First-principles data

TaNbN (space group P3m1) was studied in rVV10, where its computed band gap equals 0.0 eV.

Within r2SCAN, TaN (space group P-62m) (at 6 GPa) is found to have a computed band gap of 0.0 eV. Measurements on TaN (ε, hexagonal, P-62m) at ambient pressure find a band gap of 0 eV (a metal, no gap).

Within PBEsol, Ge3Si (space group P-4m2) (+1.5% biaxial strain in the (001) plane) (remark: doubtful: the gap is so narrow that the bands may be crossed or inverted) is found to have a computed band gap of 0.1 eV.

fluorite CdF2 (space group Fm-3m) was studied in HSE06@PBE, where its computed band gap equals 5.1 eV. Measurements on it find a band gap of 8.0 eV (approximate value).

Within r2SCAN, AlTi$_{2}$C MAX phase (space group P6$_{3}$/mmc) (+3% (0001) biaxial strain) is found to have a computed band gap of 0.0 eV. Measurements on unstrained AlTi2C (MAX phase, P63/mmc) find a band gap of 0 eV (a metal, no gap).

Within PBEsol+SOC, BaGe (space group Cmcm) is found to have a computed band gap of 0.0 eV.

beta-AlCo (uniaxial strain ε = +2.25% along [110]) was studied in PBE, where its computed band gap equals 0.0 eV. Measurements on unstrained AlCo (Pm-3m) find a band gap of 0 eV (metallic, no gap).

Within PBE, CaSe (space group Fm-3m) (on the lattice of PbSe) is found to have a computed band gap of 2.2 eV. Experiment gives unstrained CaSe (NaCl structure, Fm-3m) a band gap of 3.85 eV (2 K, indirect, X-Gamma).

Within LDA, NaCl-type ScAs (at 15 GPa) is found to have a computed band gap of 0.0 eV. When ScAs (Fm-3m) at ambient pressure is measured, the band gap is 0 eV (metallic, no gap).

2H-SiC (space group P63mc) (+3% biaxial strain in the (0001) plane) was studied in GW (G0W0 from PBE), where its computed band gap equals 3.2 eV. Experiment gives unstrained SiC (2H, P63mc) a band gap of 3.2 eV.

Within PBEsol, NbPt (space group P63/mmc) (on the lattice of NbCu) is found to have a computed band gap of 0.0 eV. In the lab, unstrained NbPt (phase not stated) shows a band gap of 0 eV (a metal, no gap).

wurtzite ZnS (space group P63mc) (at 16 GPa) was studied in GW (G0W0 from PBEsol), where its computed band gap equals 4.1 eV. In experiments on ZnS (2H, P63mc) at ambient pressure, the band gap is 3.91 eV (2 K, gap at Gamma).

Within HSEsol, In4P3As (space group I-42m) is found to have a computed band gap of 1.1 eV.

Within GW (G0W0 from PBE), rocksalt BaS (space group Fm$\bar{3}$m) is found to have a computed band gap of 3.4 eV. Measurements on it find a band gap of 3.78 eV.

TiSiC$_{2}$ (space group P$\bar{4}$m2) was studied in LDA, where its computed band gap equals 0.3 eV.

α-Ta$_{2}$C (space group P$\bar{3}$m1) (uniaxially strained by +3% along [0001], zero transverse strain) was studied in PBE, where its computed band gap equals 0.0 eV. Measurements on unstrained Ta2C (P-3m1) find a band gap of 0 eV (a metal, no gap).

rocksalt LiCl was studied in HSE06, where its computed band gap equals 8.0 eV. In the lab, LiCl (Fm-3m) shows a band gap of 9.4 eV.

Within HSE06@PBE, Mg$_{2}$SrAs$_{2}$ (space group P$\bar{3}$m1) (constrained to the SrCd$_{2}$As$_{2}$ lattice) is found to have a computed band gap of 1.9 eV.

Within PBEsol, cubic double perovskite WZnBa$_{2}$O$_{6}$ (at 2 GPa) is found to have a computed band gap of 2.9 eV.

Within PBEsol, AlBNAs (space group R3m) (-2% (0001) biaxial strain) is found to have a computed band gap of 0.0 eV.

periclase (MgO) (-2.4% (111) biaxial strain) was studied in HSE06, where its computed band gap equals 6.8 eV. Measurements on unstrained MgO (Fm-3m) find a band gap of 7.7 eV (direct, optical).

Within GW (G0W0 from PBEsol), AlInScN$_{3}$ (space group P3m1) is found to have a computed band gap of 2.9 eV.

Within B3LYP, delafossite GaCuO$_{2}$ (space group R$\bar{3}$m) is found to have a computed band gap of 2.9 eV. Measurements on it find a band gap of 2.55 eV (powder, optical absorption).

Within GW (G0W0 from PBE), zincblende AlP (space group F$\bar{4}$3m) (+1.5% (001) biaxial strain) is found to have a computed band gap of 2.1 eV. Measurements on unstrained AlP (F-43m) find a band gap of 2.45 eV (300 K, indirect).